Calculated properties

Rb3Er(PO4)2 (space group P-3m1) by r2SCAN meta-GGA => average volume per atom 16 Å^3/atom
baghdadite (Ca3ZrSi2O9) by r2SCAN meta-GGA => average volume per atom 13 Å^3/atom; vs experiment: volume 13.05 Å³/atom (diffraction)
Mg16Al12P (space group R3m) by r2SCAN meta-GGA => average volume per atom 20 Å^3/atom
RbLi6OsO6 (space group R-3m) by r2SCAN meta-GGA => average volume per atom 10 Å^3/atom
Tl4InCl5 (space group I4) by r²SCAN+rVV10 => average volume per atom 31 Å^3/atom
HfFe2B2 (space group I4/mmm) by r2SCAN meta-GGA => average volume per atom 10 Å^3/atom
ScMgCd2 (space group Fm-3m) by r2SCAN meta-GGA => average volume per atom 21 Å^3/atom
Sr19Ca (space group P4/mmm) by r2SCAN meta-GGA => average volume per atom 56 Å^3/atom
Ti3W2O12 (space group Pbcn) by r2SCAN meta-GGA => average volume per atom 16 Å^3/atom
C2H8I3NSn (space group Pna21) by r²SCAN+rVV10 => average volume per atom 17 Å^3/atom; vs experiment: volume 17.76 Å³/atom (diffraction)
Cs3Bi5Cu2S10 (space group Pnnm) by r²SCAN+rVV10 => average volume per atom 27 Å^3/atom; vs experiment: volume 27.72 Å³/atom (diffraction)
K2LiIn3I6 (space group C2/m) by r²SCAN+rVV10 => average volume per atom 39 Å^3/atom
Sm2TmIn3Se6 (space group C2/m) by r²SCAN+rVV10 => average volume per atom 28 Å^3/atom
H14SiC4N2F6 (space group P-1) by r²SCAN+rVV10 => average volume per atom 8 Å^3/atom; vs experiment: volume 8.58 Å³/atom (296 K, diffraction)
Ni12PtSb3 (space group P4/mmm) by r2SCAN meta-GGA => average volume per atom 12 Å^3/atom
BaPdZn2 (space group R3m) by r2SCAN meta-GGA => average volume per atom 24 Å^3/atom